Computed values

According to GAM, In₆Sb₃Te₂Se (space group #12) has a formation enthalpy of 0.0 eV atom⁻¹.
According to HSE06 hybrid DFT, MgAl2O4 spinel (space group Fd-3m) (+1.2% uniaxial strain along [111]) has a computed electronic band gap of 7.1 eV.
In experiments on AuCsC2 (P4/mmm), the highest zone-centre phonon is 1993 cm⁻¹ (powder, Raman). At the rev-vdW-DF2 level, AuCsC₂ (space group #123) (remark: without LO-TO splitting) shows a highest phonon wavenumber at q = 0 (without LO–TO splitting) of 1968 cm⁻¹.
According to GGA-PBEsol, Ga₂CuAgO₄ (space group #187) ((0001)-plane biaxial strain: -3.6%) (remark: without LO-TO splitting) has a highest phonon wavenumber at q = 0 (without LO–TO splitting) of 741 cm⁻¹.
At the HSE06 hybrid DFT level, V2Sn (space group I4/mmm) (-1% biaxial strain in the (100) plane) shows a lowest Γ-point phonon frequency excluding acoustic modes (imaginary reported as negative) of 183.5 cm⁻¹.
As measured, unstrained MgO (Fm-3m) has a volume of 9.34 Å³/atom (diffraction). At the PET-OMAD-S (machine-learned potential) level, periclase (MgO) (uniaxial strain ∥ [001]: +2%) shows a mean atomic volume of 9 Å3/atom.
At the GGA-PBEsol level, D022 Ni₃Ta ((001)-plane biaxial strain: -3.6%) shows a lowest Γ-point phonon frequency excluding acoustic modes (imaginary reported as negative) of 152.5 cm⁻¹.
According to GGA-PBEsol, CuLuNO (space group #123) has a density of states within about 0.2 eV of the Fermi energy of 0.528 states/eV per atom, a Fermi velocity averaged over the Fermi surface of 3.579 10⁵ m/s, a Hill shear modulus of 93.52 GPa, an aggregate Young's modulus Y (VRH) of 238.9 GPa, an elastic tensor component C11 of 288.1 GPa and an elastic tensor component C12 of 100.1 GPa.